Simulation summary

According to r2SCAN, a neutral missing N atom in TiMoN (P3m1, trigonal) (27-atom cell) has an average outward breathing displacement of the defect's nearest neighbours of 0.068 angstrom and a largest displacement magnitude among host-lattice atoms of 0.081 angstrom.
At the SCAN level, the Ga2AlAsSb2 (100) surface (Imm2, orthorhombic) (6.4 Å film) shows an electron affinity χ of 4.72 eV.
According to SCAN, the (100) surface of In4GaAs5 (Imm2) (4.3 Å film) has an E_vac − E_VBM of 5.32 eV.
According to r2SCAN, the (11-20) surface of InBP2 (P3m1) (7.2 Å film) has an electron affinity χ of 4.15 eV.
At the LDA level, the InGaAlP3 (11-20) surface (P3m1, trigonal) (7.9 Å film) (remark: doubtful: it includes the strain energy of another functional's geometry) shows a γ_surf of 0.89 J/m2.
According to LDA (VWN), a sheet of HfZrSe2Te2 (P2/m, monoclinic) (1 layer) has a density of states within about 0.2 eV of the Fermi energy of 0.201 states/eV per atom.
At the PBEsol level, the GeSi2C2Sn (010) surface (Cm, monoclinic) (5.2 Å film) shows a work function of 5.01 eV.
According to r2SCAN+rVV10, Hf4TiSnS12 (P-1) has a directional harmonic mean hole mass ⟨1/m_h*⟩⁻¹ of 0.754 m₀.
According to r2SCAN, the neutral Se self-interstitial in W3MoSe4Te4 (Cm, monoclinic) (24-atom cell, from the pure elements) (remark: doubtful: it includes the strain energy of another functional's geometry) has a defect formation energy of 4.38 eV.
At the r2SCAN level, MoAl5 (P6322) shows a unit-cell parameter a of 4.869 angstrom and a unit-cell edge length c of 8.825 angstrom. In the lab, MoAl5 (P6322) shows a = 4.912, c = 8.86 Å (diffraction).
According to PBE+D3, the (101) surface of tetragonal LaOCl (P4/nmm) (14.2 Å film) (remark: doubtful: it includes the strain energy of another functional's geometry) has a γ_surf of 1.02 J/m2.
At the PBE level, Li4ZrPbO6 (C2, monoclinic) shows a volume of 10.7 Å^3/atom.
According to MACE-MPA-0+D3(BJ) (machine-learned potential), InGaSe2 (Cm, monoclinic) (remark: doubtful: it relaxed to a cell whose proportions differ from the given one's by over 8%) has an enthalpy of formation of -0.48 eV per atom.
According to PBE, the TiMoSi4 (110) surface (F222, orthorhombic) (4.0 Å film) has a work function of 4.28 eV.
At the PBE level, the Ga2AlSb3 (100) surface (Imm2, orthorhombic) (8.8 Å film) shows a γ_surf of 0.48 J/m2.
According to PBE, a (0001) film of Tl (thallium metal) (about 14 Å thick) has a unit-cell parameter a of 3.618 angstrom, a mean distance to the closest neighbouring atom of 3.455 angstrom and a thickness excluding van der Waals radii of 11.05 angstrom.
At the rev-vdW-DF2 level, the (100) surface of LuNi2B2C (lutetium nickel borocarbide) (I4/mmm, tetragonal) (6.9 Å film) (remark: doubtful: it includes the strain energy of another functional's geometry) shows a γ_surf of 2.55 J/m2.
At the PBEsol level, Cr substituting for Bi (site 1 of 2) in Bi2Se3 (bismuth triselenide) (Pnma, orthorhombic) (12.5% Cr) shows a calculated largest gap near E_F of 0.464 eV and a calculated energy separation between the highest filled and lowest empty states of 0.464 eV. Experimentally, undoped Bi2Se3 (tetradymite type, R-3m) has a band gap of 0.28 eV.
According to HSE06, a sheet of Bi2Sb2S3Te3 (remark: doubtful) has an E_vac − E_VBM of 6.43 eV.
At the PBE+D3(BJ) level, a sheet of W2S3Se (Cm, monoclinic) (1 layer) (remark: doubtful) shows an E_vac − E_VBM of 5.72 eV.
According to mBJ, C substituting for N (site 1 of 2) in Sc2GaN3 (Immm, orthorhombic) (1 in 15) has a M_tot per cell of 1 μ_B and a maximum site-projected spin moment of 0.318 μ_B.
At the LDA level, the (100) surface of Ga2S3 (gallium sesquisulfide) (Imm2, orthorhombic) (7.3 Å film) shows a mean distance to the closest neighbouring atom of 2.219 angstrom, a slab thickness between the outermost nuclei of 7.126 angstrom and a min. internuclear distance of 2.194 angstrom.
At the PBEsol level, a (100) film of PdNiGe2 (about 9 Å thick (on the ordered crystal's own axes)) shows a unit-cell parameter a of 5.536 angstrom, a unit-cell edge length b of 5.980 angstrom, a mean distance to the closest neighbouring atom of 2.375 angstrom and a thickness excluding van der Waals radii of 6.961 angstrom.
At the LDA level, a sheet of Zr2SSe3 (Cm) (3 layers) (remark: doubtful) shows an E_vac − E_VBM of 5.89 eV.